Calculated properties

formula & space group & functional & K0 [GPa] & measured \\
\hline
Y2CoRhO6 & P21/c & r2SCAN+U & 215 & - \\
MnSc3O7 & P21 & r2SCAN+U & 185 & - \\
triclinic Li8Nb2O9 & P-1 & r²SCAN & 106 & - \\
tetragonal BaAgSi3 & I4mm & r²SCAN & 71 & - \\
Sc4Ir7Sn6 & Im-3m & r²SCAN & 166 & - \\
monoclinic KHAs2O6 & P21/c & r²SCAN & 41 & - \\
cubic U4CoGa12 & Im-3m & r²SCAN & 98 & - \\
tetragonal Ti8NiPd3 & P4/mmm & r²SCAN & 152 & - \\
monoclinic LaYAu4 & C2/m & r²SCAN & 70 & - \\
hexagonal TbMn6Sn6 & P6/mmm & r²SCAN & 60 & - \\
Cs4Bi2MnCl12 & R-3m & r2SCAN+U+rVV10 & 20 & - \\
hexagonal LaAu2 & P6/mmm & r²SCAN & 84 & - \\
monoclinic Ir3GeB & P21/m & r²SCAN & 273 & - \\
orthorhombic Sr3Ag3Ga8 & Immm & r²SCAN & 60 & - \\
orthorhombic La4BiAs3 & Pmmm & r2SCAN+rVV10 & 66 & - \\
orthorhombic Ba5Sr2Mg & Pmc21 & r²SCAN & 10 & - \\
Eu2Cd2As3 & C2/m & r2SCAN+rVV10 & 55 & - \\
cubic ordered Hf0.5Ti0.5Zn2 & F-43m & r²SCAN & 120 & - \\
hexagonal Hf3Zr3IrBi2 & P-62m & r²SCAN & 121 & - \\
tetragonal La4GeBi2 & I-42d & r2SCAN+rVV10 & 50 & - \\
Mg6Ga2Al & C2/m & r²SCAN & 49 & - \\
orthorhombic Ca3Si4 & Immm & r²SCAN & 61 & - \\
marcasite-type iron diselenide & Pnnm & r²SCAN & 125 & bulk modulus 121.6 GPa (marcasite-type orthorhombic, single crystal, 300 K, single-crystal X-ray microdiffraction in diamond anvil cell) \\
TiMnRhGa & I-4m2 & r²SCAN & 154 & - \\
SrZn2Al2 & I4/mmm & r²SCAN & 63 & - \\
ZrNiSi2 & Cmcm & r²SCAN & 169 & - \\
tetragonal Ti2CuSb3 & P-4m2 & r²SCAN & 101 & - \\
orthorhombic Mn3Co2RhAs3 & Amm2 & r²SCAN & 116 & - \\
tetragonal Ni14GaSn & P4/mmm & r²SCAN & 202 & - \\
HfRhPt & P63/mmc & r²SCAN & 221 & - \\
Ti2Rh & Cmcm & r²SCAN & 168 & - \\
tetragonal Ti4AgAu & P4/mmm & r²SCAN & 133 & - \\